We ran vdW-DF2 on the neutral copper vacancy (VCu) (6-fold site) in CaCu2Zn2 intermetallic in I4/mmm, No. 139 (simulation box of 30 atoms) and found that its DOS near EF (about ±0.4 eV) is 0.464 states/eV per atom.

When Ge substituting for As in In4AlP3As2 in Cm (1 in 6) is calculated with DFT (r2SCAN) (remark: doubtful), the substitution energy E_sub is 1.72 eV.

When neutral hydrogen at an interstitial site (H_i) in zirconium germanide (Zr5Ge4) in P6_3/mcm, No. 193 (simulation box of 36 atoms) is calculated with DFT (r2SCAN), the DOS near EF (about ±0.4 eV) is 0.428 states/eV per atom.

We ran optB88-vdW on BaCa3Pd intermetallic in P6_3/mmc, No. 194 (remark: doubtful: it includes the strain energy of another functional's geometry) and found that its E_form is -0.31 eV per atom.

When the (010) surface of PtNi3Si4 in P21/m (3.4 Å film) is calculated with r2SCAN+rVV10, the workfunction is 4.99 eV.

When neutral antisite sulfur on the molybdenum sublattice (SMo) (next to 5 S and 1 Se) in TiMo3S7Se in Pm, No. 6 (24-atom supercell, referenced to the pure elements) is calculated with mBEEF (remark: doubtful: it includes the strain energy of another functional's geometry), the E_f is 6.12 eV.

When nitrogen substituting for oxygen (NO) in Cs2MoOBr5 in I4mm, No. 107 (site fraction 1/4) is calculated with r2SCAN+rVV10, the net magnetic moment of the simulation cell (spin only) is 3 μ_B and the maximum atom-resolved spin moment is 0.473 μ_B.

We ran HISS on a sheet of KSnFI2 in P2_1/m, No. 11 (2-layer) and found that its calculated minimum direct band gap is 3.712 eV and its harmonic average of the effective mass of holes over crystal directions is 0.770 m_0.

When PbSi8C in Cm, No. 8 is calculated with hybrid DFT (HSE06), the DOS near EF (about ±0.4 eV) is 0.143 states/eV per atom.

We ran DFT-PBEsol on Mn3Fe4 in I4/mmm and found that its DOS near EF (about ±0.2 eV) is 1.271 states/eV per atom, its spin polarization around the Fermi energy is 48.73 %, its VRH shear modulus G is 103.3 GPa, its E_VRH is 271.4 GPa, its second-order elastic constant C11 is 329.1 GPa and its second-order elastic constant C12 is 198.6 GPa.

When the (100) surface of BaIrNiAs2 in I-4m2 (6.0 Å film) is calculated with r2SCAN+rVV10, the calculated band-gap energy is 0.00 eV.

When the neutral vanadium vacancy (Vac_V) (site 3 of 3) in V6WMo intermetallic in P4/mmm, No. 123 (32-atom supercell, referenced to the pure elements) is calculated with r2SCAN+SOC (remark: doubtful: it includes the strain energy of another functional's geometry), the E_f is 2.97 eV.

We ran r2SCAN+SOC on a (100) slab of AuCu2Zn intermetallic in I4/mmm, No. 139 (3.8 Å thin film) and found that its surface energy is 1.40 J/m^2.

When the neutral cadmium vacancy (VCd) (site 1 of 6) in Cd2SeTe in Pmm2, No. 25 (24-atom supercell, referenced to the pure elements) is calculated with r2SCAN+D3(BJ), the E_f is 3.73 eV.

We ran hybrid DFT (HSE06) on the (001) surface of MoAl2 in Cmcm (5.5 Å film) and found that its workfunction is 4.30 eV.

We ran hybrid DFT (HSE06) on thallium substituting for germanium (TlGe) in Cd2GeAs4 in Pnma, No. 62 (site fraction 1/4) (remark: doubtful: the k-points may have missed a band edge, or a crossing of bands) and found that its calculated largest gap near EF is 0.700 eV.

We ran BEEF-vdW on a (10-10) slab of Y2Pt3Cu intermetallic in P6_3/mmc, No. 194 (9.4 Å thin film) (remark: doubtful: it includes the strain energy of another functional's geometry) and found that its surface energy is 1.53 J/m^2.

We ran DFT (r2SCAN) on the neutral hafnium vacancy (VHf) (site 3 of 3) in hafnium tantalum niobium carbide (Hf3TaNb3C7) in Cm, No. 8 (42-atom supercell, referenced to the pure elements) and found that its E_f is 6.50 eV.

When nickel substituting for zinc (NiZn) in Mg5Ag2Zn intermetallic in Pbam, No. 55 (site fraction 1/4) is calculated with DFT-PBEsol, the substitution energy E_sub is -0.08 eV.

When hexagonal uranium(V,VI) oxide is calculated with DFT-PBEsol, the calculated largest gap near EF is 1.769 eV and the calculated HOMO-LUMO energy gap ΔEHL is 0.000 eV. Experiment gives U3O8 (Amm2) a band gap of 1.89 eV (film, UV-vis spectroscopy).

When a (100) slab of La5Se4S in I4/mmm, No. 139 (6.3 Å thin film) is calculated with TASK (remark: doubtful), the DOS near EF (about ±0.2 eV) is 0.363 states/eV per atom.

We ran r2SCAN+D3(BJ) on Ga substituting for In (site 7 of 8) in In8Te3Se3S2 in Pm (1 in 16) and found that its substitution energy E_sub is 0.21 eV.

We ran DFT (r2SCAN) on a (111) slab of hafnium zirconium nitride (Hf6Zr2N) in Fm-3m, No. 225 (5.1 Å thin film) and found that its DOS near EF (about ±0.2 eV) is 1.346 states/eV per atom.

When a (110) slab of potassium sodium palladium selenide (KNaPdSe2) in Cmc2_1, No. 36 (14.3 Å thin film) is calculated with DFT-PBEsol, the surface energy is 0.86 J/m^2.